Simulation summary

| Compound | Symmetry | Case | Theory | Result | observed |
|---|---|---|---|---|---|
| BaO$_3$Sr$_2$ | Immm | - | r2SCAN | O a-axis RMS displacement at 298 K 0.099 angstrom; O rms displacement from equilibrium along b, ⟨u_b²⟩^(1/2), at 298 K 0.100 angstrom; root-mean-square displacement of oxygen along the c axis at 298 K 0.097 angstrom | - |
| Bi$_2$Te$_3$ | P$\bar{3}$m1 | - | HSE06+SOC | thermoelectric power of the undoped crystal at 300 K -77 μV K⁻¹; thermoelectric power of the undoped crystal at 600 K -52 μV K⁻¹; thermoelectric power of the undoped crystal at 900 K -38 μV K⁻¹ | - |
| IrPt$_2$Sn$_3$Y$_3$ | P$\bar{6}$2m | - | PBEsol+SOC | ħω_p 3.3 eV; Fermi velocity v$_F$ (rms) 0.43 ×10⁶ m/s; DOS at E$_F$ summed over both spin channels 0.46 per eV per atom; total e–ph coupling constant 0.28; transport EPC parameter 0.28; λ$_{tr}$-weighted median phonon energy 14 meV | - |
| AuInS$_2$ | P6$_3$/mmc | electrons in the conduction band | HSE06+SOC | peak thermoelectric power factor per relaxation time at 300 K 6.4 ×10¹⁰ W/(m K² s); peak thermoelectric power factor per relaxation time at 600 K 21 ×10¹⁰ W/(m K² s); peak thermoelectric power factor per relaxation time at 900 K 42 ×10¹⁰ W/(m K² s) | - |
| stibivanite-2O (O$_5$Sb$_2$V) | - | - | r2SCAN+U | phonon free energy at 50 K 65 meV per atom; phonon free energy at 100 K 63 meV per atom; phonon free energy at 200 K 51 meV per atom; phonon free energy at 298 K 31 meV per atom; phonon free energy at 600 K -64 meV per atom; phonon free energy at 1000 K -246 meV per atom | - |
| YbCu2 | Imma | - | r2SCAN | Δa/a$_0$ in percent at a ΔV/V$_0$ of 1% 0.24; relative change in lattice constant b (%) for a volume expansion of 1% 0.46; per cent change in c-axis length for a unit-cell volume change of 1 per cent 0.29 | - |
| beta-CaCr$_2$O$_4$ | - | - | r2SCAN+U | V/N 10.2 Å³/atom | volume = 10.23 Å³/atom (diffraction) |
| MnO$_6$PdY$_2$ | P2$_1$/c | - | r2SCAN+U | Y a-axis RMS displacement at 298 K 0.071 angstrom; Y rms displacement from equilibrium along b, ⟨u_b²⟩^(1/2), at 298 K 0.063 angstrom; root-mean-square displacement of yttrium along the c axis at 298 K 0.075 angstrom; Mn a-axis RMS displacement at 298 K 0.058 angstrom; Mn rms displacement from equilibrium along b, ⟨u_b²⟩^(1/2), at 298 K 0.056 angstrom; root-mean-square displacement of manganese along the c axis at 298 K 0.058 angstrom | - |
| Co$_2$Na$_7$O$_6$Rb | C2/m | - | r2SCAN+U | V/N 15.6 Å³/atom | volume = 15.90 Å³/atom (diffraction) |
| Hf$_2$Pt$_4$Sb$_4$Zr | I$\bar{4}$2m | evaluated at temperature T = 600 K | r2SCAN | 3rd-order/2nd-order force ratio in percent for thermal displacements with classical statistics 21; percentage contribution of four-phonon processes to the scattering of heat-carrying phonons 6; percentage of κ$_{lat}$ carried by phonon coherences 3 | - |
| InO$_4$Ta | Cmmm | electrons in the conduction band | HSE06+SOC | largest ratio of power factor to scattering time at 600 K with a thermopower of at least 100 μV/K in magnitude 12 ×10¹⁰ W/(m K² s) | - |
| ordered PtCd$_{0.5}$Zn$_{0.5}$ | P4/mmm | - | r2SCAN | phonon free energy at 50 K 22 meV per atom; phonon free energy at 100 K 17 meV per atom; phonon free energy at 200 K -8 meV per atom; phonon free energy at 298 K -44 meV per atom; phonon free energy at 600 K -199 meV per atom; phonon free energy at 1000 K -464 meV per atom | - |